formula & space group & system & method & remark & highest Γ-point phonon frequency [1/cm] & lab value \\
\hline
Au$_{2}$CdZn & P4/mmm, tetragonal & - & HSE06 & without LO-TO splitting & 147 & - \\
NbWS2Te2 & P-6m2 & on the lattice of TiWS2Te2 & r2SCAN+rVV10 & without LO-TO splitting & 374 & - \\
GeIrTi & P$\bar{6}$m2, hexagonal & uniaxial strain ε = -0.75% along [0001] & PET-OMat-S (machine-learned potential) & without LO-TO splitting & 256 & - \\
AlCd$_{2}$NaS$_{4}$ & I$\bar{4}$2m, tetragonal & - & PBEsol & without LO-TO splitting & 438 & - \\
InRu$_{2}$Y$_{3}$ & P4/mmm, tetragonal & - & SevenNet-l3i5 (machine-learned potential) & without LO-TO splitting & 183 & - \\
Ba$_{2}$Cd$_{4}$GeSi$_{3}$Sr$_{2}$ & I4mm, tetragonal & keeping the Ba$_{2}$Sr$_{2}$Mg$_{4}$Si$_{3}$Ge lattice & r2SCAN & without LO-TO splitting & 234 & - \\
P2Te2S & R-3m & - & vdW-DF-C09 & without LO-TO splitting & 337 & - \\
Ba$_{2}$PPd$_{3}$ & Pmm2, orthorhombic & - & PBEsol & without LO-TO splitting & 336 & - \\
As$_{2}$AuBa$_{2}$Li & P$\bar{6}$m2, hexagonal & - & SevenNet-0 (machine-learned potential) & without LO-TO splitting & 301 & - \\
HfSe$_{2}$Te$_{2}$Zr & P$\bar{3}$m1, trigonal & - & HSE06+D3(BJ) & without LO-TO splitting & 250 & - \\
AgAl4 & R-3m & +1% uniaxial strain along [11-20] & HSE06 & without LO-TO splitting & 330 & - \\
CsKPdGe2 & P-6m2 & +2% biaxial strain in the (10-10) plane & PBEsol & without LO-TO splitting & 360 & - \\
AlBN$_{2}$ & R3m, rhombohedral & - & PBEsol & without LO-TO splitting & 1152 & - \\
InAlP2 & I-42d & +3% biaxial strain in the (001) plane, other dimensions held & GFN1-xTB (tight binding) & without LO-TO splitting & 355 & - \\
Al$_{2}$C$_{2}$Sr & P$\bar{3}$m1, trigonal & under biaxial strain of +1% in the (0001) plane & r2SCAN & without LO-TO splitting & 579 & - \\
AgEuFS & P4/nmm, tetragonal & - & r2SCAN & without LO-TO splitting & 298 & - \\
GeN$_{4}$SnZn$_{2}$ & I$\bar{4}$, tetragonal & uniaxial strain ε = +0.5% along [001] & PBEsol & without LO-TO splitting & 697 & - \\
NaS$_{2}$Sc & P$\bar{3}$m1, trigonal & - & LDA & without LO-TO splitting & 367 & - \\
2H-Ge & - & under biaxial strain of +2.4% in the (11$\bar{2}$0) plane & r2SCAN & without LO-TO splitting & 287 & unstrained Ge (4-layer polytype, P63/mmc): highest zone-centre phonon 299 cm⁻¹ (powder, Raman) \\
CdSSeZn & P3m1, trigonal & - & r2SCAN & without LO-TO splitting & 325 & - \\
Cd4ZnSTe4 & R3m & -1.5% biaxial strain in the (11-20) plane, other dimensions held & HSE06 & without LO-TO splitting & 281 & - \\
KSe$_{2}$Y & R$\bar{3}$m, rhombohedral & - & r2SCAN & without LO-TO splitting & 213 & - \\
CoNb$_{4}$PdTi$_{6}$ & I4/mmm, tetragonal & under biaxial strain of +1.5% in the (110) plane & MACE-MPA-0 (machine-learned potential) & without LO-TO splitting & 238 & - \\
Al2PSb & R3m & on the lattice of Ga2PSb & PBEsol & without LO-TO splitting & 435 & - \\
Na2LaO6I & R-3 & +2% biaxial strain in the (11-20) plane & PBEsol & without LO-TO splitting & 718 & - \\
GeTi$_{3}$ & Pm$\bar{3}$n, cubic & - & r2SCAN & without LO-TO splitting & 351 & - \\
Cu$_{3}$Sc$_{3}$Se$_{8}$Si & P$\bar{4}$, tetragonal & (001) biaxial strain, ε$_{∥}$ = -3.6%, ε$_{⊥}$ = 0 & HSE06 & without LO-TO splitting & 439 & - \\
I$_{4}$Si & I$\bar{4}$2m, tetragonal & - & HSE06+D3 & without LO-TO splitting & 397 & - \\
Al$_{2}$Ga$_{2}$P$_{3}$Sb & R3m, rhombohedral & +4.5% [0001]/[1$\bar{1}$00] shear strain & r2SCAN & without LO-TO splitting & 446 & - \\
BaO$_{6}$PbW & P312, trigonal & external pressure of 4 GPa & PBEsol & without LO-TO splitting & 766 & - \\
CrNi$_{8}$V & P4/m, tetragonal & - & SevenNet-0 (machine-learned potential) & without LO-TO splitting & 281 & - \\
Cu$_{2}$HfSc & I4/mmm, tetragonal & - & PET-OMat-S (machine-learned potential) & without LO-TO splitting & 219 & - \\